According to MACE-MPA-0 (machine-learned potential), Cd2ScKF8 (Cm) (-1.5% uniaxial deformation along [010]) has a cell volume per atom of 18.9 Å³ per atom. According to PBEsol, rhombohedral GeTe (+0.8% biaxial strain parallel to (11-20)) has a cell volume per atom of 26.6 Å³ per atom. When unstrained GeTe (Fm-3m) is measured, the volume is 27.16 Å³/atom (diffraction). At the PBEsol level, ScMgS2I (I-4m2) (+0.75% biaxial strain parallel to (001)) shows a cell volume per atom of 26.4 Å³ per atom. According to SevenNet-l3i5 (machine-learned potential), MoTi (Cmmm) (-1.6% uniaxial deformation along [010]) has a cell volume per atom of 16.0 Å³ per atom. According to PBE+U, Zn9Ni6Pr2Gd (P6/mmm) has a cell volume per atom of 16.2 Å³ per atom. According to PBE+D3(BJ), MoNbS4 (P2/m) (under an applied pressure of 1 GPa) has a cell volume per atom of 17.1 Å³ per atom. At the PBEsol level, B2 TiNi shows a cell volume per atom of 13.1 Å³ per atom. Experiment gives TiNi (P21/m) a volume of 13.73 Å³/atom (diffraction). According to GFN1-xTB (tight binding), w-BAs has a cell volume per atom of 13.1 Å³ per atom. In experiments on BAs (F-43m), the volume is 13.63 Å³/atom (diffraction). According to PBE, Sn2InCuAg4 (Pm) (-1% biaxial strain parallel to (010)) has a cell volume per atom of 20.0 Å³ per atom. According to PBEsol, CSi9 (Imm2) has a cell volume per atom of 17.7 Å³ per atom. At the PBEsol level, rocksalt NaI (-1.5% uniaxial deformation along [111]) shows a cell volume per atom of 32.6 Å³ per atom. In the lab, unstrained NaI (Fm-3m) shows a volume of 33.90 Å³/atom (diffraction). At the MACE-MPA-0 (machine-learned potential) level, Nb2Ti3C2N3 (Imm2) shows a cell volume per atom of 10.3 Å³ per atom.